DFT results

With MS2, we obtain for B2 AuZn an electronic DOS in a window of about ±0.2 eV centered on the Fermi energy of 0.233 states/eV per atom and a Fermi-surface average of v$_F$ of 14.63 10⁵ m/s.

Calculations on hcp Y with PW91 yield an electronic DOS in a window of about ±0.2 eV centered on the Fermi energy of 1.952 states/eV per atom and a Fermi-surface average of v$_F$ of 2.767 10⁵ m/s.

Calculations on D022 Al$_3$Nb in I4/mmm (-2% uniaxial strain along [110]) with GGA-PBEsol yield an electronic DOS in a window of about ±0.2 eV centered on the Fermi energy of 0.131 states/eV per atom, a direction-averaged Drude plasma frequency of 1.710 eV, a (ρλ)_avg over directions of 68.28 10⁻¹⁶ Ω m², an elastic strain energy of 6.469 meV per atom and a tension-positive uniaxial stress of -6.804 GPa.

With GGA-PBEsol, we obtain for AlB2-type B$_2$Mg in P6/mmm (at 20 GPa) an electronic DOS in a window of about ±0.2 eV centered on the Fermi energy of 0.219 states/eV per atom, a Fermi-surface average of v$_F$ of 8.793 10⁵ m/s, a direction-averaged Drude plasma frequency of 7.600 eV, a free-carrier plasma energy in the ab plane of 7.591 eV, a Drude plasma energy ħω_p along the c axis of 7.619 eV and a (ρλ)_avg over directions of 8.163 10⁻¹⁶ Ω m². When B2Mg (P6/mmm) is measured, the plasma energy is 6.3 eV (roughly, along c, from the spectral weight below 1.7 eV, at room temperature, by ellipsometry and reflectivity, on a single crystal). When B2Mg (P6/mmm) at ambient pressure is measured, the plasma energy is 6.3 eV (in the basal plane, 295 K, ellipsometry and reflectivity).

Calculations on hexagonal B$_2$Re (at 16 GPa) with revPBE yield an electronic DOS in a window of about ±0.2 eV centered on the Fermi energy of 0.205 states/eV per atom.

Calculations on AgAlTi in I4mm with r²SCAN yield an electronic DOS in a window of about ±0.2 eV centered on the Fermi energy of 0.455 states/eV per atom, a Fermi-surface average of v$_F$ of 4.177 10⁵ m/s, a Hill-averaged shear modulus G$_H$ of 63.10 GPa, a Young's modulus E in the Hill approximation of 160.8 GPa, a single-crystal elastic constant C11 of 196.8 GPa and a single-crystal elastic constant C12 of 76.69 GPa.

Calculations on Ta$_3$Ti in Cmmm with r²SCAN yield an electronic DOS in a window of about ±0.2 eV centered on the Fermi energy of 1.529 states/eV per atom, a Fermi-surface average of v$_F$ of 3.494 10⁵ m/s, a direction-averaged Drude plasma frequency of 6.400 eV and a (ρλ)_avg over directions of 5.626 10⁻¹⁶ Ω m².

Calculations on NiAs-type AuSn (+1.6% biaxial strain in the (11-20) plane, other dimensions held) with GGA-PBE yield an electronic DOS in a window of about ±0.2 eV centered on the Fermi energy of 0.337 states/eV per atom, a Fermi-surface average of v$_F$ of 11.39 10⁵ m/s and a mean in-plane stress σ$_∥$ (positive = tensile) of 2.375 GPa.

Calculations on cubic CTa with LDA yield an electronic DOS in a window of about ±0.2 eV centered on the Fermi energy of 0.311 states/eV per atom, a Fermi-surface average of v$_F$ of 9.600 10⁵ m/s, a direction-averaged Drude plasma frequency of 8.306 eV and a (ρλ)_avg over directions of 6.923 10⁻¹⁶ Ω m². In the lab, CTa (Fm-3m) shows a plasma energy of 7.9 eV (fit to optical phase data).

With r²SCAN, we obtain for In5Sn in R32 an electronic DOS in a window of about ±0.2 eV centered on the Fermi energy of 0.454 states/eV per atom, a direction-averaged Drude plasma frequency of 9.375 eV, a free-carrier plasma energy in the ab plane of 9.673 eV, a Drude plasma energy ħω_p along the c axis of 8.751 eV, a (ρλ)_avg over directions of 7.925 10⁻¹⁶ Ω m² and a basal-plane ρλ of 7.666 10⁻¹⁶ Ω m².

With r²SCAN, we obtain for AuGa2 in Fm-3m (+3% biaxial strain in the (001) plane, other dimensions held) an electronic DOS in a window of about ±0.2 eV centered on the Fermi energy of 0.317 states/eV per atom, a Fermi-surface average of v$_F$ of 11.41 10⁵ m/s and a mean in-plane stress σ$_∥$ (positive = tensile) of 4.784 GPa.

Calculations on SZr in P4/nmm (+6.75% shear strain between [100] and [001]) with GGA-PBEsol yield an electronic DOS in a window of about ±0.2 eV centered on the Fermi energy of 0.645 states/eV per atom, a direction-averaged Drude plasma frequency of 6.107 eV, a (ρλ)_avg over directions of 8.611 10⁻¹⁶ Ω m², an elastic strain energy of 8.523 meV per atom and a shear stress of 2.455 GPa.